Simulation summary

| formula | symmetry | case | experiment | functional | remark | volume [Å³/atom] |
|---|---|---|---|---|---|---|
| Nb₂NiPtGe₂ | P2₁/c | superlattice, 2/2 stacking | - | r²SCAN | - | 15.1 |
| CsCl-type PdAl | - | - | - | PET-OMat-S (machine-learned potential) | - | 14.6 |
| TiVN2 | R-3m | 1 + 1 superlattice | - | GFN1-xTB (tight binding) | - | 8.4 |
| MgZnC₂N₄ | R3̄m | superlattice, 2/2 stacking | - | PET-OMAD-S (machine-learned potential) | - | 10.7 |
| LaPdGa2Ge | Imm2 | - | - | r²SCAN | - | 19.6 |
| CuAl₅ | P4/mmm | - | - | r²SCAN | - | 15.0 |
| Ca₂ZrSiO₆ | P4/mmm | superlattice, 2/2 stacking | - | MACE-MPA-0 (machine-learned potential) | - | 12.2 |
| Ta₃Ti₃WIr₅ | Cmm2 | superlattice, 1/1 stacking | - | SevenNet-0 (machine-learned potential) | doubtful: it relaxed to a cell whose proportions differ from the given one's by over 8% | 15.9 |
| Mg2Zn4S4TeSe | Cm | - | - | GGA-PBEsol | - | 22.3 |
| SrAg2Pd | Cmcm | - | - | r²SCAN | - | 22.1 |
| Cu₂AlInBr₈ | C2 | superlattice, 1/1 stacking | - | GGA-PBEsol | - | 29.8 |
| In2SbAs | P4/mmm | 3 + 3 superlattice | - | r²SCAN | - | 25.7 |
| Zr8Rh2CuAg | Pmma | 2 + 2 superlattice | - | r²SCAN | - | 19.7 |
| Ba₂PtCuBi₂ | P6̄m2 | - | - | r²SCAN | - | 31.4 |
| Cu₃FeS₄ | P4̄3m | - | - | r²SCAN | - | 18.9 |
| SnGeSi₂C₂ | Pmm2 | superlattice, 2/2 stacking | - | GGA-PBEsol | - | 15.2 |
| TaVMo₂Mn₂Ge₂ | P4̄m2 | superlattice, 1/1 stacking | - | GGA-PBEsol | - | 13.8 |
| ScNbCN | P6̄m2 | superlattice, 2/2 stacking | - | GGA-PBEsol | - | 11.1 |
| TiMoCu | P4/nmm | - | - | GGA-PBEsol | - | 14.2 |
| Zr2Mn2Co2SnPb | Pmn21 | 2 + 2 superlattice | - | PET-OMat-S (machine-learned potential) | - | 15.8 |
| CaYSeS | P4mm | superlattice, 2/2 stacking | - | MACE-MPA-0 (machine-learned potential) | - | 23.5 |
| Ta₂Co | I4/mcm | - | volume 15.49 Å³/atom (diffraction) | r²SCAN | - | 15.3 |
| HfLi₂Ag₂Hg | Cm | - | - | HSE | - | 18.2 |
| Hf₂Ta₂InGa | P2/c | superlattice, 2/2 stacking | - | PET-OMat-S (machine-learned potential) | - | 19.6 |
| ZrTaNbN | P2₁/m | superlattice, 2/2 stacking | - | GGA-PBEsol | - | 15.0 |
| HfFe2Al | Fm-3m | - | - | r²SCAN | - | 13.3 |
| FeCoC | P2/m | superlattice, 1/1 stacking | - | GGA-PBEsol | - | 8.9 |
| Hf₄Os₂Al₃In₃ | P3̄m1 | superlattice, 2/2 stacking | - | MS0 | - | 18.0 |
| YFeC₂ | Cc | - | - | SevenNet-0 (machine-learned potential) | - | 12.4 |
| Al2SbAs | Cmmm | 1 + 1 superlattice | - | r²SCAN | - | 27.3 |
| GdScCu₄ | Pmna | superlattice, 2/2 stacking | - | GGA-PBEsol | - | 16.2 |
| YGaGe | P2/m | superlattice, 1/1 stacking | - | r²SCAN | - | 21.9 |